Calculated properties

monoclinic Si$_{5}$GeN$_{8}$ in Pm, monoclinic, +3% (001) biaxial strain, out-of-plane dimension fixed; PBE+D3; average electron effective mass: 0.50 m_0
SnGeSi14 in P-42m; DFT-HSE06; computed smallest valence-to-conduction band gap at the same k-point: 0.841 eV
tetragonal CdHgSe$_{2}$ in P$\bar{4}$m2, tetragonal; B3LYP; computed smallest valence-to-conduction band gap at the same k-point: 1.018 eV
rhombohedral RuIrSi$_{4}$ in R$\bar{3}$m, rhombohedral; DFT-PBEsol; crystallographic density D$_{x}$: 7.481 g/cc; avg. NN distance r$_{NN}$: 2.457 Å; lattice parameter a: 3.831 Å; cell length c: 21.26 Å; mean Ir-site bond distance (CN = 8): 2.468 Å
trigonal elemental selenium, biaxially strained by +1% in the (0001) plane; DFT (LDA) (remark: doubtful: it relaxed to a cell whose proportions differ from the given one's by over 8%); average electron effective mass: 0.07 m_0
tetragonal SrPbZr$_{2}$O$_{6}$ in P4/mmm, tetragonal; DFT-r2SCAN; crystallographic density D$_{x}$: 6.633 g/cc; avg. NN distance r$_{NN}$: 2.245 Å; lattice parameter a: 4.155 Å; cell length c: 8.314 Å; mean Zr-site bond distance (CN = 6): 2.078 Å
delta-WN in P-6m2, -1.5% uniaxial strain along [11-20]; DFT-PBEsol; V/N: 10 Å³/atom [experimental value: unstrained WN (P-6m2): volume = 10.23 Å³/atom (diffraction)]
orthorhombic Pb$_{2}$LaNbO$_{6}$ in Pmm2, orthorhombic; PBE0@PBE; computed band-gap energy: 3.5 eV
cubic BaLaFe$_{2}$O$_{6}$ in Fm$\bar{3}$m, cubic, treated as non-magnetic; DFT (LDA); density of states N(E) averaged over approximately E$_{F}$ ± 0.2 eV: 1.546 states/eV per atom
LaBi2O4Cl in P4/mmm; PBEsol+D3(BJ) (remark: without LO-TO splitting); maximum zone-center phonon frequency (no LO-TO splitting): 525 cm-1
rhombohedral Au$_{2}$In$_{3}$Sb in R3m, rhombohedral, biaxially strained by +1% in the (0001) plane; DFT-PBE; V/N: 26 Å³/atom
orthorhombic CoNiAl$_{2}$ in Pmm2, orthorhombic; DFT-PBE; density of states N(E) averaged over approximately E$_{F}$ ± 0.2 eV: 0.620 states/eV per atom; average Fermi velocity: 3.127 10⁵ m/s
tetragonal Cu$_{2}$InAlTe$_{4}$ in I$\bar{4}$, tetragonal; PET-OMAD-S (machine-learned potential); V/N: 28 Å³/atom
MgZnO2 in Cm; DFT-PBE; V/N: 12 Å³/atom
ZnSnS2 in P-6m2; rev-vdW-DF2; average electron effective mass: 0.72 m_0
CoPtNi in Imm2, -0.75% uniaxial strain along [100]; EAM (force field); V/N: 12 Å³/atom